DFT results

formula	symmetry	system	measured	method	remark	result
Cu4Zn3	R-3, rhombohedral	Ga incorporated on the Zn sublattice (Ga_Zn), 1 out of 12	-	HISS	-	density of states within about 0.4 eV of the Fermi energy 0.206 states/eV per atom
Si4CGe3	Pmm2	Bi substituting for Si (site 8 of 8), 6.25% Bi	-	r2SCAN meta-GGA	-	density of states within about 0.4 eV of the Fermi energy 0.092 states/eV per atom
Li2IrSi3	P63/mmc, hexagonal	-	-	r2SCAN meta-GGA	-	density of states within about 0.4 eV of the Fermi energy 0.274 states/eV per atom
Y4AgSeS2	P2/m, monoclinic	-	-	DFT-LDA	-	density of states within about 0.4 eV of the Fermi energy 0.541 states/eV per atom
CoGaSn	F-43m, cubic	Zn incorporated on the Ga sublattice (Zn_Ga), 1 out of 8	-	r2SCAN meta-GGA	-	density of states within about 0.4 eV of the Fermi energy 0.676 states/eV per atom
AlB2-type CrB2	P6/mmm	-	ordered moment 0.5 μB (hexagonal C32 (AlB2-type), single crystal, for Cr, neutron scattering)	r²SCAN+rVV10	-	density of states within about 0.4 eV of the Fermi energy 0.397 states/eV per atom; spin polarisation near the Fermi level 63.17 %; largest atomic spin magnetic moment 2.049 μB
Ba4SrSn3O12	Im-3m, cubic	neutral Sr-on-Ba antisite defect (Sr_Ba), 40 atoms per supercell	-	r²SCAN+SOC	-	density of states within about 0.4 eV of the Fermi energy 0.762 states/eV per atom
Ca4AuAg2In	R-3m, rhombohedral	-	-	HSE12	-	density of states within about 0.4 eV of the Fermi energy 0.400 states/eV per atom
CuO	P42/mmc	-	-	GAM	doubtful: a missing or small moment may come from starting with too little spin, or none	density of states within about 0.4 eV of the Fermi energy 0.598 states/eV per atom
Ba3LaTe4	Cmmm, orthorhombic	K incorporated on the Ba sublattice (K_Ba) (site 1 of 2), 1 out of 12	-	HSEsol	-	density of states within about 0.4 eV of the Fermi energy 0.252 states/eV per atom
VCo3	Pm-3m, cubic	Nb incorporated on the Co sublattice (Nb_Co), 1 out of 24	-	r2SCAN meta-GGA	-	density of states within about 0.4 eV of the Fermi energy 0.873 states/eV per atom
LaRhGa5	P4/mmm, tetragonal	neutral La self-interstitial (La_i), 28 atoms per supercell	-	HSE06 hybrid DFT	-	density of states within about 0.4 eV of the Fermi energy 0.331 states/eV per atom
MoP	P3m1, trigonal	Pb incorporated on the Mo sublattice (Pb_Mo), 1 out of 18	-	r2SCAN meta-GGA	-	density of states within about 0.4 eV of the Fermi energy 0.418 states/eV per atom
NbPt6In	P4/mmm, tetragonal	neutral C in an interstitial position (C_i), 32 atoms per supercell	-	GGA-PBEsol	-	density of states within about 0.4 eV of the Fermi energy 0.598 states/eV per atom
FeOs2RuAl8	Pm	-	-	PBEsol+SOC	-	density of states within about 0.4 eV of the Fermi energy 0.356 states/eV per atom; largest atomic spin magnetic moment 0.821 μB; magnitude of the largest atomic orbital magnetic moment 0.022 μB
CoPt3Cu5	Fmm2, orthorhombic	-	-	r2SCAN meta-GGA	-	density of states within about 0.4 eV of the Fermi energy 0.476 states/eV per atom; spin polarisation near the Fermi level -24.52 %; largest atomic spin magnetic moment 2.166 μB; enthalpy of mixing ΔH_mix from the I4/mmm end members Co4Cu5 and Pt4Cu5 -50.85 meV per atom
ZrPt6Ag	P4/mmm, tetragonal	-	-	DFT-LDA	-	density of states within about 0.4 eV of the Fermi energy 0.791 states/eV per atom
Hf4Ti2Al3C3	C2/c	-	-	HSE06 hybrid DFT	-	density of states within about 0.4 eV of the Fermi energy 0.272 states/eV per atom
Zr5CoSb3	P63/mcm	Ti substituting for Zr (17-fold site), 1 in 20	-	r2SCAN meta-GGA	-	density of states within about 0.4 eV of the Fermi energy 0.658 states/eV per atom
Ir3Rh3TiAl	Fmmm, orthorhombic	-	-	DFT-LDA	-	density of states within about 0.4 eV of the Fermi energy 0.835 states/eV per atom
MgFeCr4O8	Imm2, orthorhombic	neutral vacancy on the Cr sublattice (V_Cr) (site 2 of 2), 28 atoms per supercell	-	GGA-PBEsol	-	density of states within about 0.4 eV of the Fermi energy 0.401 states/eV per atom; spin polarisation near the Fermi level 1.40 %; largest atomic spin magnetic moment 3.457 μB
TiPt6Sn	P4/mmm	Pb substituting for Sn, 1 in 4	-	TM	-	density of states within about 0.4 eV of the Fermi energy 0.443 states/eV per atom
YRhPt2	P4/mmm, tetragonal	neutral Pt-on-Y antisite defect (Pt_Y), 32 atoms per supercell	-	r2SCAN meta-GGA	-	density of states within about 0.4 eV of the Fermi energy 0.854 states/eV per atom
Ba3ScTi2O9	P-3m1, trigonal	neutral vacancy on the Ti sublattice (V_Ti), 30 atoms per supercell	-	HSE06 hybrid DFT	-	density of states within about 0.4 eV of the Fermi energy 0.002 states/eV per atom; net magnetic moment of the simulation cell (spin only) 6 μB; largest atomic spin magnetic moment 0.979 μB
ScNi2Al3	P63/mmc, hexagonal	neutral vacancy on the Al sublattice (V_Al) (4-fold site), 48 atoms per supercell	-	r²SCAN+rVV10	-	density of states within about 0.4 eV of the Fermi energy 0.375 states/eV per atom
PtAg2Cu3	Pmmm, orthorhombic	-	-	r2SCAN meta-GGA	-	density of states within about 0.4 eV of the Fermi energy 0.327 states/eV per atom
Hf2TaS4Se2	P-3m1, trigonal	-	-	rVV10	-	density of states within about 0.4 eV of the Fermi energy 0.286 states/eV per atom
SrCoGa5	P4/mmm, tetragonal	La incorporated on the Sr sublattice (La_Sr), 1 out of 4	-	GGA-PBEsol	-	density of states within about 0.4 eV of the Fermi energy 0.393 states/eV per atom
Rb2NaMgF6	Fm-3m	-	-	r2SCAN meta-GGA	-	density of states within about 0.4 eV of the Fermi energy 1.425 states/eV per atom
Ni3In7	Im-3m, cubic	-	-	BEEF-vdW	-	density of states within about 0.4 eV of the Fermi energy 0.293 states/eV per atom
Rh4AlGa3Ge2	Cm, monoclinic	-	-	GGA-PBEsol	-	density of states within about 0.4 eV of the Fermi energy 0.480 states/eV per atom; enthalpy of mixing ΔH_mix from the P-3m1 end members Rh2Ga2Ge and Rh2Al2Ge 0.080 meV per atom
MoAl12	Im-3, cubic	Ni incorporated on the Al sublattice (Ni_Al), 8.33% Ni substitution	-	vdW-DF	-	density of states within about 0.4 eV of the Fermi energy 0.513 states/eV per atom